## ordered Mg0.5Hg0.5S0.25Te0.75 in P3m1, #156
r²SCAN results
formation energy: -0.6 eV per atom

## intermetallic MnFe4PdNi2 in Pmmm, #47
PBEsol results
atomic volume: 12 A^3/atom

## cesium gold arsenide (Cs2AuAs) in Cmcm, #63
SG4 results
atomic volume: 35 A^3/atom

## intermetallic MgTi3Fe4 in R-3m, #166
PBEsol results
bulk modulus: 174 GPa

## C10H12N2O4 in P-1, #2
rVV10 results
atomic volume: 9 A^3/atom
experiment: volume 9.23 Å³/atom (294 K, diffraction)

## Y4BSeS2 in Imma, #74, ordering with Imma symmetry, 62% of pairs unlike
BLYP results
theoretical band gap: 0.0 eV

## SrNS4 in P-1
PBEsol results
atomic volume: 20 A^3/atom

## C6H14O5 in C2
mBEEF results
theoretical min. direct gap: 6.779 eV